DFT results

TiW₄C₅ [R3̄m]; r²SCAN; shear modulus 254 GPa; Young's modulus 621 GPa
TlScS₂ [R3m]; HSE; computed band gap 1.33 eV [measured: TlScS2 (P63/mmc): band gap 1.51 eV (optical)]
MgFe2Br6 [Pnnm]; a test of r2SCAN+U+rVV10's magnetic order (no splitting calculated); mean altermagnetic splitting in HSE06 0.000 eV
Mn₂SnSe₃S [Amm2]; r²SCAN; largest altermagnetic splitting 0.30 eV; mean altermagnetic splitting 0.060 eV; lead of the best altermagnetic order over the best other 4.6 meV per magnetic atom
Fe₂RhSi [R3̄m]; r²SCAN; energy of formation -0.40 eV per atom
LaScNi₂C₄ [C2/m]; r²SCAN; net moment 0.00 μB per atom
RuOF₂ [C2/c]; r²SCAN; largest atomic moment 0.61 μB; magnetisation 0.00 T; lead of parallel spins over the best other order -70 meV per magnetic atom
Sr₂NF [Fd3̄m]; DD-r2SCANH with spin-orbit coupling; computed band gap 3.18 eV
SrZrO3 [R-3]; r²SCAN; energy of formation -3.52 eV per atom [measured: SrZrO3 (Pnma): formation enthalpy -1767.3 kJ/mol (298 K)]
TiOsP [Pnma]; GGA-PBE; net moment 0.00 μB per atom
Zn₃MnO₄ [P3m1]; r2SCAN+U+rVV10; energy of formation -1.75 eV per atom
Na₂CdO₂ [Pna2₁]; HSE; computed least direct gap 1.90 eV; density 4.41 g/cm³
Rb₂PdS₆ [Pccm]; r2SCAN+rVV10; volume 26.4 Å³ per atom
CsMn4O8 [C2/m]; r2SCAN+U; density 3.79 g/cm³
CaPtBe [P6₃/mmc], spin polarisation off; r²SCAN; bulk modulus 81 GPa
MnSc₂O₄ [Fd3̄m]; r2SCAN+U; net moment 0.00 μB per atom